Calculated properties

IrCo₃ [Pm-3m] was studied in DFT (PBE), where its magnetic moment per atom equals 1.28 μB/atom. InGaS₃ [C2/m] was studied in DFT (PBE), where its conduction-band effective mass equals 0.12 m₀. Within DFT (PBE), Li4NH [I41/a] (+2% biaxial strain in the (100) plane) is found to have a conduction-band effective mass of 0.48 m₀. wurtzite SiGe [P63mc] was studied in DFT-LDA, where its volumetric mass density equals 3.998 g/cm³, its mean distance to the closest neighbouring atom equals 2.382 angstrom, its a-axis length equals 3.881 angstrom, its unit cell dimension c equals 6.413 angstrom and its shortest distance between silicon and a neighbouring atom equals 2.382 angstrom. A sheet of BiSb5Se9 (+1.6% uniaxial strain in its plane, at right angles to a shortest lattice vector) was studied in DFT (PBEsol) (remark: doubtful: the k-points may have missed a band edge, or a crossing of bands), where its VBM depth below vacuum equals 5.49 eV. InAl3O6 [R32] was studied in HSE06@PBE, where its calculated minimum vertical band gap equals 5.540 eV. Within DFT (PBE), ordered Mg₀.₂Zn₀.₈O [R3m] ((0001) biaxial strain, ε_∥ = -2.25%, ε_⊥ = 0) is found to have a mean distance to the closest neighbouring atom of 1.966 angstrom, a shortest bond length from O to its first coordination sphere of 1.950 angstrom and a distance from O to its farthest first-shell neighbor of 1.977 angstrom. Within r2SCAN meta-GGA, CaCdZn₁₀ [P6/mmm] (+1.2% strain applied along the [11-20] axis) is found to have an electronic density of states near the Fermi level (within about 0.4 eV) of 0.317 states/eV per atom and a stress along the uniaxial loading direction (positive for tension) of -0.286 GPa. Within MACE-MPA-0 (machine-learned potential), Ni₂CuAl₃ [P4mm] (+1.6% strain applied along the [001] axis) is found to have a mean atomic volume of 12.6 Å³ per atom. ScCoO₃ [P6₃/mmc] (at p = 3 GPa) was studied in PW91, where its electronic density of states near the Fermi level (within about 0.2 eV) equals 0.480 states/eV per atom, its spin polarization near the Fermi level equals -79.53 % and its maximum atom-resolved spin moment equals 1.442 Bohr magnetons. Cu₃TeS₃Cl [R3m] ((11-20) biaxial strain, ε_∥ = +1%, ε_⊥ = 0) was studied in SevenNet-0 (machine-learned potential), where its ΔE vs. the undeformed cell equals 1.000 meV atom⁻¹ and its average in-plane stress (tensile positive) equals 0.842 GPa. Within HSE06@PBE, ordered AlP₀.₂₅As₀.₃₇₅Sb₀.₃₇₅ [P3m1] (-2.4% strain applied along the [0001] axis) is found to have a calculated minimum vertical band gap of 0.732 eV. In₂Ga₃YN₆ [P3m1] ((0001) biaxial strain, ε_∥ = +1.5%, ε_⊥ = 0) was studied in DFT (PBEsol), where its ΔE vs. the undeformed cell equals 5.840 meV atom⁻¹ and its average in-plane stress (tensile positive) equals 4.575 GPa. Within r2SCAN meta-GGA, TaNb₂AsO₁₀ [Pm] is found to have a mean atomic volume of 13.3 Å³ per atom. Within DFT (PBEsol), an ultrathin sheet of ordered WSe₁.₅Te₀.₅ (+2.25% in-plane uniaxial strain perpendicular to the shortest lattice vector) (remark: doubtful) is found to have a VBM depth below vacuum of 5.26 eV. Cu2InScO4 [P312] was studied in MACE-MPA-0+D3(BJ) (machine-learned potential), where its v_t (polycrystal) equals 2.513 km s⁻¹ and its θ_D^el equals 354.9 K. MnP-type PtSi was studied in DFT (PBE), where its electronic density of states near the Fermi level (within about 0.2 eV) equals 0.225 states/eV per atom, its shear modulus (VRH average) equals 71.05 GPa and its VRH-averaged elastic modulus E equals 187.8 GPa. Ca2ZrSnO6 [R3m] was studied in DFT (PBEsol), where its orientationally averaged effective hole mass (harmonic average) equals 1.402 m₀. Within DFT-LDA, wurtzite CdS [P63mc] (+1.6% biaxial strain in the (0001) plane, other dimensions held) is found to have a calculated band-gap energy of 0.97 eV. As measured, unstrained CdS (P63mc) has a band gap of 2.4 eV (295 K). ordered WS₁.₇₅Se₀.₂₅ [Pm] was studied in PET-MAD-S 1.6+D3(BJ) (machine-learned potential), where its mean atomic volume equals 18.3 Å³ per atom. Within PET-MAD-S 1.6 (machine-learned potential), HfZr₂N₃ [P2₁/m] is found to have a shear modulus (VRH average) of 130.7 GPa, a VRH-averaged elastic modulus E of 325.1 GPa, a highest phonon frequency at q = 0 for the cell used in the calculation of 497.5 cm⁻¹, an energy relative to the ordered P2/m structure of -3.837 meV atom⁻¹, a Poisson's ratio from the Hill-averaged bulk and shear moduli of 0.244 and a polycrystalline P-wave velocity of 6.440 km s⁻¹. wurtzite BeO [P63mc] (+3% uniaxial strain along [11-20]) was studied in DFT (PBE), where its calculated band-gap energy equals 7.23 eV. When unstrained BeO (wurtzite, P63mc) is measured, the band gap is 10.6 eV. In3GaNAs3 [Pmm2] was studied in DFT (PBEsol), where its compression modulus equals 70 GPa. LuGa₂AlO₆ [R3] was studied in r2SCAN meta-GGA, where its orientationally averaged effective hole mass (harmonic average) equals 2.065 m₀.